A neutral Ge interstitial in PbGe2Br6 (R-3m) (36-atom cell, from the pure elements) was studied in r2SCAN+rVV10+SOC (remark: doubtful: it includes the strain energy of another functional's geometry), where its formation energy E_f equals 2.42 eV.
Within r2SCAN+SOC, Mo substituting for W (4-fold site) in ErAgW2O8 (C2/m) (1 in 4) is found to have a net spin magnetization integrated over the cell of 5.903 Bohr magnetons, a maximum local spin moment of 2.865 Bohr magnetons and a maximum magnitude of the site-projected orbital moment of 0.954 Bohr magnetons.
Substitutional tellurium on the indium site in beta-indium monoselenide (P6_3/mmc, hexagonal) (1 of 16 replaced) was studied in LDA, where its calculated HOMO-LUMO gap equals 0.068 eV.
Within r2SCAN, substitutional cadmium on the aluminum site (site 1 of 3) in TiRu6Al5 (C2/m, monoclinic) (1 of 15 replaced) is found to have a ΔE_sub of 3.07 eV.
Within PET-MAD-S 1.6 (machine-learned potential), ScTi2Ru3 (P4/mmm, tetragonal) is found to have an isotropic shear modulus μ (Hill approximation) of 81.59 GPa, a VRH Young's modulus of 209.3 GPa, an elastic tensor component C11 of 366.8 GPa, an elastic tensor component C12 of 65.50 GPa, an elastic tensor component C13 of 59.30 GPa and an elastic tensor component C33 of 343.9 GPa.
Within SG4, substitutional phosphorus on the germanium site (next to 1 Ge and 3 Si) in SnGeSi4 (P3m1, trigonal) (1 of 6 replaced) (remark: doubtful: it includes the strain energy of another functional's geometry) is found to have a ΔE_sub of 0.56 eV.
The (010) surface plane of Ca3Al2Si2 (Immm, orthorhombic) (film thickness 8.9 Å) was studied in LDA (remark: doubtful: it includes the strain energy of another functional's geometry), where its specific surface energy equals 1.03 J m-2.
Within HISS+SOC, a sheet of Sb4S2SeTe3 (Cm) (1 layer) (remark: doubtful) is found to have a VBM depth below vacuum of 6.31 eV.
When undoped CuAlS2 (I-42d) is measured, the band gap is 3.45 eV. Substitutional bismuth on the aluminum site in chalcopyrite copper aluminum disulfide (I-42d, tetragonal) (1 of 10 replaced) was studied in DD-PBE0, where its calculated max. energy gap near E_F equals 2.698 eV and its calculated HOMO-LUMO gap equals 2.698 eV.
Substitutional sulfur on the oxygen site (site 1 of 3) in ScMnO3 (P2_1/c, monoclinic) (1 of 24 replaced) was studied in MS-B86bl (remark: not the ground state), where its net spin magnetization integrated over the cell equals 32 Bohr magnetons and its maximum local spin moment equals 3.701 Bohr magnetons.
When CuGeO3 (Pmma) is measured, the volume is 11.98 Å³/atom (diffraction). Within r2SCAN+D3(BJ), orthorhombic copper germanate (Pmma, orthorhombic) (remark: not the ground state) is found to have a volume of 11.7 Å^3/atom.
Substitutional mercury on the copper site in Cu2MnGeS4 (I-42m, tetragonal) (1 of 8 replaced) was studied in AM05, where its net spin magnetization integrated over the cell equals 19 Bohr magnetons and its maximum local spin moment equals 4.162 Bohr magnetons.
Within PET-OMAD-S+D3(BJ) (machine-learned potential), substitutional antimony on the tellurium site in Cd4Se3Te (Amm2, orthorhombic) (1 of 4 replaced) is found to have a ΔE_sub of 1.51 eV.
Within PBEsol, Cu4Hg2SnGeS8 (Amm2, orthorhombic) is found to have a calculated E_g of 0.00 eV.
Within PET-OMat-S (machine-learned potential), Hf2Cu2GeSiBiSb (I2_12_12_1, orthorhombic) is found to have a bulk modulus B_0 of 94 GPa.
Within LDA, InSb2Se (P-1, triclinic) (remark: doubtful: it includes the strain energy of another functional's geometry) is found to have a formation energy per atom of -0.14 eV per atom.